Calculated properties

Compound & Space group & Case & measured & Functional & Result \\
\hline
mercury oxide HgO & P3221 & [1-100] axis strained uniaxially by +0.75% & unstrained HgO (Imm2): volume = 16.13 Å³/atom (diffraction) & PBE+D3 & average volume per atom 16.0 Å³ per atom \\
Te & Pm-3m & relaxed from Pmma & Te (P3221): volume = 33.77 Å³/atom (diffraction) & rev-vdW-DF2 & average volume per atom 32.3 Å³ per atom \\
cadmium manganese ruthenium oxide CdMn3Ru4O12 & Im-3 & - & - & r2SCAN & maximum site-projected spin moment 3.930 μ_B \\
BiInSb2Te6 & R3m & - & - & rev-vdW-DF2 & computed energy gap 0.00 eV \\
scandium yttrium aluminum oxide Sc2YAlO6 & P-6m2 & - & - & PBEsol & me* 0.62 m_0 \\
Fe-Co-Ni compound FeCo2Ni4 & R-3m & - & - & PBEsol & magnetic moment 1.17 μB per atom \\
H2FeO2 & P-3m1 & - & - & rVV10 & compression modulus 56 GPa \\
ordered GaAs0.75Sb0.25 & R3m & (0001) biaxial strain, ε = -2.4% & GaAs0.75Sb0.25 (alloy, F-43m): band gap = 1.08 eV (film, 300 K, photoemission) & HSE06 & computed energy gap 0.50 eV \\
ordered Sc0.25In0.5Ga0.25N & Cm & external pressure of 7.5 GPa & - & GW (G₀W₀@PBE) & computed energy gap 1.93 eV \\
lanthanum lead tin oxide La2PbSnO6 & R-3 & - & - & PBE+U & frequency of the lowest Γ-point optical mode (negative values denote imaginary frequencies) 73.63 cm-1 \\
ordered Cd0.5Zn0.5Ga2O4 & F-43m & - & - & PBEsol & me* 0.21 m_0 \\
strontium ruthenium oxide SrRuO3 & C2/m & - & - & PBE & minimum first-shell coordination distance d_min of Ru 1.951 Å; maximum distance from Ru to its first-shell neighbors 2.014 Å \\
ordered In0.5Ga0.5N & Cm & [001] axis strained uniaxially by +1% & In0.5Ga0.5N (alloy, wurtzite, P63mc): band gap = 1.75 eV (film, 295 K, optical absorption) & PBEsol & computed energy gap 0.39 eV \\
YAlGa4N6 & Cm & - & - & PBE & formation energy -0.75 eV per atom \\
Fe-Co-Ni compound FeCo2Ni & P4/mmm & (100)-plane biaxial strain: +1%, cell clamped out of plane & - & PBEsol & near-Fermi-level density of states (DOS, window half-width ≈ 0.2 eV) 0.911 states/eV per atom; mean carrier speed at the Fermi energy 3.069 10⁵ m/s; degree of spin polarisation around EF -62.53 %; maximum site-projected spin moment 2.620 μ_B; strain energy 2.662 meV atom⁻¹; average in-plane stress (σxx + σyy)/2 (tensile > 0) 4.468 GPa \\
hexagonal NiTe & - & - & - & PBE & mean carrier speed at the Fermi energy 4.992 10⁵ m/s \\